DFT results

At the DFT (PBEsol) level, a (1 1 0) slab of V-Ni-Al compound VNi2Al in Fm-3m, no. 225 (8.1 Å thick layer) shows a density of states N(E) averaged over approximately E_F ± 0.2 eV of 1.015 states/eV per atom. At the PET-OMat-S (machine-learned potential) level, a neutral manganese-on-lithium antisite defect (site 2 of 2) in Li2AgMnCl6 (lithium silver manganese chloride) in P1, no. 1 (30-atom host supercell, chemical potentials taken from the elemental phases) shows an E_f of 1.27 eV. According to MACE-MPA-0 (machine-learned potential), Cs5AuBr4 in I4/mmm (remark: without LO-TO splitting) has an ω_max(Γ) of 81 cm⁻¹. At the HISS level, a (1 0 1) slab of Ca-Y-Zn compound CaY2Zn2 in P4/mbm, no. 127 (11.8 Å thick layer) shows a calculated electronic band gap of 0.00 eV. At the DFT (r2SCAN) level, As substituting for S (next to 2 Hg and 2 Zn) in Cd2Hg2ZnS5 in I-4m2 (20% As) (remark: doubtful) shows a M_tot per cell of 0.311 μB and a highest spin moment of any atom of 0.141 μB. According to HISS, the Cs3ClBr2 (10-10) surface in P-3m1, no. 164 (13.0 Å thick layer) has an ionisation energy of 6.00 eV. According to WC, the zinc diphosphide (1 0 0) surface in Pna2_1, no. 33 (9.2 Å thick layer) has an electron affinity χ of 3.60 eV. At the hybrid DFT (HSE06) level, the W-Ni compound W4Ni9 in R-3m, no. 166 shows a density of states N(E) averaged over approximately E_F ± 0.4 eV of 0.712 states/eV per atom. According to optPBE-vdW, a lithium substitutional on silicon (site 1 of 2) in coesite (silica) (1 in every 8 substituted) has a M_tot per cell of 3 μB and a highest spin moment of any atom of 0.578 μB. According to r²SCAN+D3(BJ), a mercury substitutional on cadmium in Ba-Pt-Cd compound BaPt2Cd4 in P4_2/mnm, no. 136 (1 in every 16 substituted) has a density of states N(E) averaged over approximately E_F ± 0.4 eV of 0.344 states/eV per atom. At the hybrid DFT (HSE06) level, a chlorine substitutional on tellurium (next to 3 Pd) in HfPdTe4 (hafnium palladium telluride) in P-3m1, no. 164 (1 in every 16 substituted) (remark: doubtful: it includes the strain energy of another functional's geometry) shows a substitution energy of -0.12 eV. According to rSCAN, a neutral As interstitial in InGa3Al2As6 in P1 (24-atom cell, from the pure elements) (remark: doubtful: it includes the strain energy of another functional's geometry) has an E_f of 3.41 eV. According to SCAN+rVV10, CaRh2Si2 (calcium rhodium silicide) in I4/mmm, no. 139 has a density of states N(E) averaged over approximately E_F ± 0.2 eV of 0.284 states/eV per atom. According to hybrid DFT (HSE06), the Ag-Sn-Bi compound AgSn2Bi in P2_1/m, no. 11 (remark: doubtful: it includes the strain energy of another functional's geometry) has a formation energy from the elements of 0.12 eV atom⁻¹. At the MS1 level, a cadmium substitutional on antimony (8-fold site) in YbMnSb2 (ytterbium manganese antimonide) in P4/nmm, no. 129 (1 in every 16 substituted) (remark: doubtful; 4f moments left out) shows a M_tot per cell of 0.464 μB and a highest spin moment of any atom of 4.042 μB. According to DFT (PBEsol), SrCaAu3Ag in C2 (remark: doubtful: the cell and its end members may not have kept one structure) has a Sr2Au3Ag–Ca2Au3Ag mixing energy (Fmmm endmembers as reference) of 4.041 meV atom⁻¹. According to hybrid DFT (HSE06), a (0 0 1) slab of KAs (potassium arsenide) in P2_12_12_1, no. 19 (17.3 Å thick layer) has an average nearest-neighbor distance of 2.886 Å, a vertical distance between the film's topmost and bottommost nuclei of 16.37 Å and a shortest nearest-neighbor distance of 2.476 Å. At the DFT (r2SCAN) level, a (11-20) slab of U-Hg compound UHg2 in P6/mmm, no. 191 (10.1 Å thick layer) shows a work function of 4.06 eV. According to DFT (PBEsol), Cd2GeTe4 in I-42m has a V/N of 33.8 A^3/atom. At the PBEsol+SOC level, the (110) surface of TiAu2Al in P4/mmm (6.5 Å film) shows a magnetic moment per atom of 0.26 μB per atom. According to DFT (r2SCAN), a lead substitutional on indium in HInO2 in P2_13, no. 198 (1 in every 8 substituted) has a M_tot per cell of 0.969 μB and a highest spin moment of any atom of 0.185 μB. At the AM05 level, MgLaCuAs2 (magnesium lanthanum copper arsenide) in P3m1, no. 156 shows a calculated electronic band gap of 0.46 eV. According to DFT (r2SCAN), the barium calcium tungstate (0 1 0) surface in C2/m, no. 12 (8.8 Å thick layer) has a calculated lowest direct band-gap energy E_dir of 2.824 eV. In the lab, bulk Ba2CaWO6 (I4/m) shows a band gap of 3.6 eV (powder, diffuse reflectance). According to DFT (r2SCAN), a (1 0 0) slab of Mo-Ir compound MoIr5 in C2/m, no. 12 (12.2 Å thick layer) has an average nearest-neighbor distance of 2.638 Å, a vertical distance between the film's topmost and bottommost nuclei of 10.71 Å and a shortest nearest-neighbor distance of 2.561 Å. At the HSE12s level, FeTeO3F in P2_1/c, no. 14 (remark: not the ground state) shows a highest spin moment of any atom of 4.285 μB. At the r²SCAN+SOC level, MgNb2Ir2 in P4/mbm shows a V/N of 17.3 A^3/atom. At the r²SCAN+rVV10 level, Mo3Ti2S5Se5 in Cm shows a density of states N(E) averaged over approximately E_F ± 0.4 eV of 0.368 states/eV per atom. According to MVS, a (1 1 0) slab of PdAu2Sn2Sb2 (palladium gold tin antimonide) in C2/m, no. 12 (11.9 Å thick layer) has a work function of 4.53 eV. At the DFT (r2SCAN) level, Ga substituting for Si (9-fold site) in LaPd6Si4 in P-6m2 (1 in 12) shows a density of states N(E) averaged over approximately E_F ± 0.4 eV of 0.406 states/eV per atom. According to DFT (PBEsol), the Pd5RuGeSi2 (1 1 0) surface in Amm2, no. 38 (3.5 Å thick layer) has a work function of 4.67 eV. According to DFT (PBEsol), a silver substitutional on palladium in Ti-Pd-Zn compound TiPdZn2 in F-43m, no. 216 (1 in every 8 substituted) has a density of states N(E) averaged over approximately E_F ± 0.4 eV of 0.429 states/eV per atom. At the DFT (r2SCAN) level, an iodine substitutional on sulfur (site 2 of 3) in ScNaP2S6 in Fdd2, no. 43 (1 in every 24 substituted) shows a M_tot per cell of 1 μB and a highest spin moment of any atom of 0.220 μB.